DFT results

vdW-DF2 run on francium scandium selenide (FrScSe₂) (P6₃/mmc), (112̄0) face, 6.0 Å film finished: calculated electronic band gap = 1.1 eV
HSE06 run on indium gallium aluminum arsenide (InGaAlAs₃) (P3m1) finished: calculated electronic band gap = 1.0 eV
HSE12s run on strontium gold arsenide (SrAuAs) (P6̄m2), (112̄0) face, 11.0 Å film finished: calculated electronic band gap = 0.0 eV
HSE06 run on Ti-Ni-Sn compound Ti₂Ni₂Sn (P4₂/mnm) finished: calculated electronic band gap = 0.0 eV
r2SCAN run on Y-Ni-Zn compound Y₃NiZn₂ (P2/m) finished: calculated electronic band gap = 0.0 eV
BEEF-vdW run on copper iodide (Cu₂I₃) (Cc), (010) face, 6.1 Å film finished: calculated electronic band gap = 0.0 eV
HISS run on SnGe4Se4Te (R3m) finished: calculated electronic band gap = 0.5 eV
HISS run on Hf₃ZrS₂Se₆ (Pm), 2D slab, 1 layer finished: calculated electronic band gap = 1.7 eV
LDA run on InTeS (Cmcm), (110) surface, 11.3 Å film finished: calculated electronic band gap = 0.0 eV
BEEF-vdW run on Sr3In4Ge2 (C2/m), (010) surface, 4.6 Å film finished: calculated electronic band gap = 0.0 eV
PBEsol run on Mn-Co-Zn-In compound Mn₄Co₈ZnIn₃ (Pm3̄m) finished: calculated electronic band gap = 0.0 eV
LDA run on NbRuNiAl (F-43m) finished: calculated electronic band gap = 0.0 eV
HSE06 run on KRuO4 (I41/a) (remark: doubtful) finished: calculated electronic band gap = 1.3 eV
SCAN+rVV10 run on Al₂BAs₃ (I4̄m2) finished: calculated electronic band gap = 1.0 eV
HSE12 run on ZnO2 (Pa-3), (001) surface, 4.9 Å film finished: calculated electronic band gap = 4.5 eV; vs expt.: ZnO2 (Pa-3): band gap 4.6 eV (nanostructure, optical absorption)
HSE12 run on magnesium zinc oxide (MgZn₃O₄), (100)-oriented slab, about 11 Å thick, with Cd for the outermost Zn finished: calculated electronic band gap = 2.0 eV